Calculated properties

Q: What does HSE06 give for Zr3Co3Zn2Hg (space group Ama2) (Pm order with 67% unlike pairs) (remark: doubtful: it includes the strain energy of another functional's geometry)?
A: The ΔE relative to the Amm2 ordered structure (33% unlike pairs) is -20.02 meV atom⁻¹.

Q: What does PBEsol give for Ag2Bi2CuFeO8 (space group P-4)?
A: The formation energy is -0.61 eV atom⁻¹.

Q: What does LDA+SOC give for Ga4HfMoV (space group I-4m2)?
A: The V/N is 14.9 A^3/atom.

Task: estimate the PBEsol result for SiSn (space group P63/mmc).
Answer: V/N 21.9 A^3/atom

Task: estimate the HSE06 result for B3N4Sc (space group P-43m).
Answer: VRH Poisson's ratio 0.367, aggregate compressional wave velocity VP 10.46 km/s, S-wave velocity of the polycrystalline material 4.795 km/s and Debye temperature derived from elastic moduli 813.2 K

Q: What does N12 give for Al4GaN5 (space group Imm2) (remark: doubtful)?
A: The hole eff. mass (directional harmonic avg.) is 0.943 mₑ.

Q: What does SOGGA give for Os2Pu (space group Fd-3m)?
A: The B0 is 254 GPa.

Task: estimate the AM05 result for As2Pd4Sb2Zr3 (space group I-42m) (remark: doubtful: it includes the strain energy of another functional's geometry).
Answer: formation energy -0.68 eV atom⁻¹

Q: What does HSE06+D3 give for C9H7N3OSe (space group P-1) (remark: doubtful)?
A: The electron effective mass m* is 5.15 mₑ.

Task: estimate the PBEsol result for Al3CuIn2Se8 (space group P-4).
Answer: lowest zone-center optical phonon frequency (negative if imaginary) 48.04 1/cm, strong-absorption onset (α = 10 μm⁻¹) 2.266 eV, 589 nm reflectivity 27.71 %, 589 nm refractive index 3.164, extinction coefficient k at 589 nm 0.411 and 193 nm refractive index 1.938

Task: estimate the rVV10 result for BiOF (space group R-3m) (+3% shear strain between [1-100] and [0001]).
Answer: E_strain 1.613 meV atom⁻¹ and shear stress τ 1.078 GPa

Task: estimate the HSE06 result for Mg2Se4Sn (space group I-42m).
Answer: formation energy -0.96 eV atom⁻¹

Q: What does PBEsol give for BiCl6CoRb (space group P312) (spins alternating (10-11) planes)?
A: The V/N is 30.6 A^3/atom.

Q: What does rVV10 give for NaLiV2S4 (space group P-3m1)?
A: The C13 is 33.40 GPa, the C33 is 143.1 GPa, the C44 is 44.76 GPa, the VRH Poisson's ratio is 0.221, the aggregate compressional wave velocity VP is 6.584 km/s and the S-wave velocity of the polycrystalline material is 3.938 km/s.

Task: estimate the MACE-MPA-0 (machine-learned potential) result for Al2O6PtSn (space group R3).
Answer: lowest zone-center optical phonon frequency (negative if imaginary) 77.64 1/cm

Q: What does HSE06 give for Ba3SrGe2O6 (space group P-3m1) (on the lattice of Ba3SrSn2O6)?
A: The computed VBM–CBM gap is 3.09 eV.

As measured, BaAlGeH (P3m1) has a = 4.345, c = 5.216 Å (300 K, diffraction).
Q: What does PBEsol give for BaAlGeH (space group P3m1)?
A: The a is 4.328 Å, the cell parameter along the c axis is 5.089 Å, the volumetric mass density is 4.785 g/cm3, the mean nearest-neighbour (NN) spacing is 2.148 Å, the shortest Ge–neighbor distance in the first coordination shell is 2.536 Å and the longest Ge bond length in the first coordination shell is 2.536 Å.

Q: What does HSE06 give for BiBrClO4SbSr2 (space group Pm) (at 4 GPa)?
A: The longest Cl bond length in the first coordination shell is 3.048 Å and the volumetric strain is -8.472 %.

Q: What does SCAN give for Ca2ISb (space group P3m1)?
A: The computed lowest direct bandgap is 2.263 eV.

Task: estimate the v2-sregTM result for Hf3MoN3 (space group R3m) (at 6 GPa).
Answer: computed VBM–CBM gap 0.00 eV

Q: What does r2SCAN+rVV10 give for BiHgLi (space group Cmcm)?
A: The density of states within about 0.2 eV of the Fermi energy is 0.383 states/eV per atom.

Q: What does SevenNet-0 (machine-learned potential) give for F6ReSr (space group R-3m) (remark: without LO-TO splitting)?
A: The top zone-centre optical mode is 614 1/cm.

Q: What does rev-vdW-DF2 give for Ag2BiCl4S2Sb (space group Amm2)?
A: The formation energy is -0.70 eV atom⁻¹.

Task: estimate the RS-DDH result for AgF4Y (space group P4/mmm) (on the lattice of AgSbF4).
Answer: computed VBM–CBM gap 6.59 eV